Computed values

UPtGa5 in P4/mmm by r2SCAN meta-GGA => calculated bandgap energy 0.00 eV [lab value: band gap 0 eV (a metal, no gap)]